Calculated properties

LC-ωPBE gives TeBr3 (Cm, #8) (at 0.5 GPa) a calculated VBM–CBM gap of 7.3 eV.

HSE03 predicts that Sn3Si2Ge4C3 (Cm, #8) has a calculated VBM–CBM gap of 0.0 eV.

HSE06 predicts that Sn3Ge3Pb4 (R3m) has a calculated VBM–CBM gap of 0.0 eV.

HISS predicts that ordered Cd0.4Hg0.4Zn0.2Se (R3m, #160) has a calculated VBM–CBM gap of 0.9 eV.

PBEsol predicts that ordered ZnS0.4Te0.6 (Imm2, #44) has a calculated VBM–CBM gap of 0.8 eV.

HISS predicts that NiK2Sr2O2S2 (I4/mmm, #139) (same cell size and shape as Sr2K2NiO2Se2) (remark: doubtful) has a calculated VBM–CBM gap of 2.2 eV.

MS0 predicts that CaSn2S3 (calcium tin sulfide) (P-3m1, #164) (same cell size and shape as CaSn2Se3) has a calculated VBM–CBM gap of 1.0 eV.

HSE06 gives Lu4O4HF3 (Pm, #6) a calculated VBM–CBM gap of 5.9 eV.

HSE06 gives TiSiP2 (Pm, #6) (same cell size and shape as ZrSiP2) a calculated VBM–CBM gap of 0.0 eV.

HISS+SOC predicts that Ge3SSe2 (C2/m, #12) has a calculated VBM–CBM gap of 0.3 eV.

HSEsol gives the Hf-In-Pt compound HfIn5Pt4 (C2/m, #12) a calculated VBM–CBM gap of 0.0 eV.

HSE06 gives orthorhombic YLaO3 (+2.4% (001) biaxial strain, out-of-plane dimension fixed) a calculated VBM–CBM gap of 6.2 eV.

HSE06 gives tetragonal SiS2 (I-42d, #122) a calculated VBM–CBM gap of 4.2 eV.

HSE06 gives the V-W-Rh compound V2WRh (P4/mmm, #123) (same cell size and shape as Ti2WRh) a calculated VBM–CBM gap of 0.0 eV.

HSE06 predicts that Cu2Ga2Te3S (C2) has a calculated VBM–CBM gap of 1.4 eV.

HSE06 gives Si2S3O (C2, #5) a calculated VBM–CBM gap of 4.5 eV.

AK13 gives Al2GaP2As (P3m1, #156) (+1% [11-20] uniaxial strain) a calculated VBM–CBM gap of 2.4 eV.

PBEsol gives ScAlN2 (P4/mmm) (at 4.5 GPa) a calculated VBM–CBM gap of 0.5 eV.

PBEsol gives the Pt-Au compound PtAu2 (C2/m, #12) a calculated VBM–CBM gap of 0.0 eV.

GW (G0W0@r2SCAN) predicts that AgBO2 (I-42d, #122) has a calculated VBM–CBM gap of 3.0 eV.

HSE06 gives Ga4NP2As (Cm, #8) (biaxially strained by +2.4% in the (001) plane) a calculated VBM–CBM gap of 0.5 eV.

HSE06 predicts that Sc3In4Si2 (P-62m) has a calculated VBM–CBM gap of 0.0 eV.

HSE06 predicts that MgHfIrGa (F-43m) has a calculated VBM–CBM gap of 1.5 eV.

HSEsol predicts that ordered K2Sr2As0.5P0.5Bi (I4mm, #107) has a calculated VBM–CBM gap of 1.3 eV.

rSCAN gives BeHgSn2As4 (beryllium mercury tin arsenide) (I-4, #82) (remark: doubtful: the gap is so narrow that the bands may be crossed or inverted) a calculated VBM–CBM gap of 0.1 eV.

r2SCAN+D3(BJ) gives Sr2SnO4 (Cmce) (-2% biaxial strain in the (100) plane) a calculated VBM–CBM gap of 4.0 eV. Experimentally, unstrained Sr2SnO4 (Cmce) has an optical gap of 4.6 eV (roughly, at an unstated temperature, by optical absorption).

mBEEF gives SrSiTeO6 (P-6c2, #188) a calculated VBM–CBM gap of 4.1 eV.

HSE06 predicts that CaK2IBr3 (Cm, #8) (+3% [010] uniaxial strain) has a calculated VBM–CBM gap of 4.7 eV.

HSE06 predicts that Tl3La3SeS2Te3 (Cm, #8) has a calculated VBM–CBM gap of 2.1 eV.

HSE06 predicts that the Zr-Pt-Ni compound ZrPtNi4 (F-43m, #216) has a calculated VBM–CBM gap of 0.0 eV.

HSE06 predicts that MgPb5SSe5 (P2/m) has a calculated VBM–CBM gap of 0.8 eV.

HSE06 predicts that Nb2Ru3Al (Cmmm) has a calculated VBM–CBM gap of 0.0 eV.